Simulation summary

| crystal | space group | method | result | expt. |
|---|---|---|---|---|
| Ba6Ga2O10 | I4/m, no. 87 | HSE06 | computed minimum direct band gap 4.30 eV | - |
| SrAs2O6 | P-31m | r2SCAN+rVV10 | computed minimum direct band gap 4.72 eV | - |
| pyrochlore Y2Hf2O7 | Fd-3m | r2SCAN | computed minimum direct band gap 3.76 eV | - |
| Cd2HgO3 | C2/m, no. 12 | HSE06 | computed minimum direct band gap 1.55 eV; computed E_g (with SOC) 1.41 eV | - |
| NbInO3 | R-3, no. 148 | HSE06 | computed minimum direct band gap 2.05 eV | - |
| InAl3P4 | P-43m | HSE06 | computed minimum direct band gap 2.40 eV; computed E_g (with SOC) 2.35 eV | - |
| Cd3Na2Cl8 | R-3m, no. 166 | HSE06 | computed minimum direct band gap 5.03 eV | - |
| thortveitite-type Ca2As2O7 | C2/m | HSE06 | computed minimum direct band gap 5.71 eV; computed E_g (with SOC) 5.71 eV | - |
| hexagonal cadmium telluride | - | HSE06 | computed minimum direct band gap 1.61 eV; computed E_g (with SOC) 1.31 eV | CdTe (P63mc): band gap = 1.47 eV (film, UV-Vis absorption) |
| AlLa3O6 | Cmc2_1, no. 36 | HSE06 | computed minimum direct band gap 5.85 eV; computed E_g (with SOC) 5.79 eV | - |
| calcium orthotellurate (Ca3TeO6) | P2_1/c, no. 14 | HSE06 | computed minimum direct band gap 5.74 eV; computed E_g (with SOC) 5.46 eV | - |
| FeSi-type RuSi | P213 | r2SCAN | computed minimum direct band gap 0.40 eV | band gap = 0.26 eV (electrical transport) |